Computed values

[PBEsol+DMFT] Zr₃NbAl₂C₂ (P3̄m1), P3̄m1 ordering, 0% unlike pairs: max. long-lived d moment (PM state) = 0.073 Bohr magnetons, maximum instantaneous local moment of a d shell = 1.703 Bohr magnetons, QP mass enhancement = 1.022
[GAM] Zn₃STe₂ (P3m1): E_f = -0.37 eV/atom
[GFN1-xTB (tight binding)] TaW₇ (I4/mmm): G_VRH = 154.3 GPa, E_VRH = 399.4 GPa, elastic modulus C11 = 568.4 GPa, elastic modulus C12 = 148.9 GPa, elastic modulus C13 = 251.8 GPa, elastic modulus C33 = 462.1 GPa
[HSE06] Rb₂FeF₅ (P4/mmm), uniaxial strain ε = +1.5% along [001]: net spin moment = 0.00 μ_B/atom
[r2SCAN] ZrTi₂MoZn₂ (Cmmm), uniaxial strain ε = -1.5% along [001]: V/N = 16.5 A^3/atom
[PBEsol] CsKUBr₆ (F4̄3m): cell length a = 10.88 Å, density ρ = 4.585 g/cc, ⟨d_NN⟩ = 2.990 Å, distance from potassium to the closest atom in its first coordination shell = 3.847 Å, maximum first-shell K–neighbour separation r_max = 3.847 Å
[rVV10] HgInTeI (P3m1), +1.6% isotropic strain within the (0001) plane: electron band mass = 0.23 m0
[PBEsol] Ir₅Pt₃ (I4̄m2): D(E) averaged from about 0.2 eV below to about 0.2 eV above E_F = 1.270 states/eV per atom
[SevenNet-0 (machine-learned potential)] Ce₃ZnN (P4/mmm) (remark: doubtful: it relaxed to a cell whose proportions differ from the given one's by over 8%): elastic modulus C44 = 32.92 GPa, polycrystalline Poisson's ratio ν (Hill average) = 0.288, longitudinal sound velocity v_l (polycrystalline) = 3.745 km/s, aggregate shear-wave velocity V_S = 2.043 km/s, Θ_D (elastic) = 246.6 K
[rVV10] Ba₄PdCuZn₂ (P6̄m2): elastic modulus C33 = 21.26 GPa, elastic modulus C44 = 5.15 GPa, polycrystalline Poisson's ratio ν (Hill average) = 0.324, longitudinal sound velocity v_l (polycrystalline) = 2.386 km/s, aggregate shear-wave velocity V_S = 1.217 km/s, Θ_D (elastic) = 121.5 K
[r2SCAN] Cu₂MgCl₄ (Ama2) (remark: doubtful: it includes the strain energy of another functional's geometry): energy relative to the ordered I4̄2m structure = 17.27 meV atom⁻¹
[PBEsol] ZnHgSSe (P3m1), -4.5% biaxial strain in the (10-10) plane: wavenumber of the lowest-lying optical phonon at the Brillouin zone centre (negative if imaginary) = 26.60 cm⁻¹
[PBEsol] SrCrF6 (R-3m): E_f = -3.05 eV/atom
[r2SCAN] In₃AlNP₃ (Amm2): compression modulus = 80 GPa
[PBEsol] CdB₂GeO₆ (R3̄): electron band mass = 0.48 m0
[r2SCAN] Au₃Cu₄Si (P4/mmm), under 3 GPa pressure: D(E) averaged from about 0.2 eV below to about 0.2 eV above E_F = 0.280 states/eV per atom
[PBEsol] Pb₂Cd₂SnSe₅ (C2/m): V/N = 25.5 A^3/atom
[vdW-DF] Pd₂PtCd₂S₈ (C2/m) (remark: doubtful: it includes the strain energy of another functional's geometry): E_f = -0.38 eV/atom
[PBEsol] SrPtF₆ (Fm3̄m), +1.5% isotropic strain within the (001) plane: E_strained − E_unstrained = 3.394 meV atom⁻¹, average in-plane stress (σ_xx + σ_yy)/2 (tensile > 0) = 1.889 GPa
[PBEsol] Co₂Ni₂CuAl₅ (P2/m): E_f = -0.57 eV/atom
[SCAN+rVV10] thulium oxysulfide (Tm₂O₂S) (P3̄m1): net spin moment = 0.80 μ_B/atom
[PET-OMAD-S (machine-learned potential)] PtS (P42/m), +2% biaxial strain in the (100) plane: V/N = 17.1 A^3/atom; vs experimental value: unstrained PtS (P42/mmc): volume = 18.36 Å³/atom (diffraction)
[PBEsol] InGa₃Al₃As₇ (R3m): cell length a = 4.047 Å, unit cell dimension c = 69.55 Å, density ρ = 4.692 g/cc, ⟨d_NN⟩ = 2.462 Å
[rVV10] C₁₀H₁₀Cl₂CdN₆O₂ (P1̄), under 2 GPa pressure: wavenumber of the lowest-lying optical phonon at the Brillouin zone centre (negative if imaginary) = 27.38 cm⁻¹
[GFN1-xTB (tight binding)] InAlP₂ (P4̄m2), uniaxial strain ε = +1% along [001]: V/N = 23.8 A^3/atom
[GAM] MgPd₅In₂ (I4/mmm): V/N = 17.4 A^3/atom
[r2SCAN] Ni3Ag (Pm-3m) (remark: doubtful): D(E) averaged from about 0.2 eV below to about 0.2 eV above E_F = 1.000 states/eV per atom, Fermi velocity averaged over the Fermi surface = 3.247 10⁵ m/s
[HSE06] MgPb₄S₅ (R3̄m), uniaxial strain ε = -1% along [112̄0]: V/N = 24.6 A^3/atom
[PBEsol] AlN (Fm-3m), -2% uniaxial strain along [110] (remark: doubtful): electron band mass = 0.40 m0
[r2SCAN] Al₇Sb₅As₂ (R3m): calculated bandgap = 0.85 eV
[MACE-MPA-0+D3(BJ) (machine-learned potential)] YAu₃O₆ (C2/m): wavenumber of the lowest-lying optical phonon at the Brillouin zone centre (negative if imaginary) = 85.77 cm⁻¹
[r2SCAN] PuNi3-type YNi₃: net spin moment = 0.16 μ_B/atom; vs experimental value: saturation moment per atom = 0.03 μB (magnetic measurement)